crystal & symmetry & case & method & computed energy gap [eV] & experiment \\
\hline
AcHgO$_{6}$I & #149 & biaxially strained by +3% in the (0001) plane, cell otherwise fixed & r²SCAN+D3(BJ) & 1.78 & - \\
Pt$_{3}$TeS$_{2}$Se$_{3}$ & #8 & -3% [010] uniaxial strain & vdW-DF3-opt1 & 0.00 & - \\
GeBi$_{4}$Te$_{7}$ & #164 & - & M06 & 1.65 & band gap 0.21 eV (powder, temperature dependence of resistivity in the intrinsic region) \\
BaCaTe2 & P4/mmm & - & PBEsol & 1.39 & - \\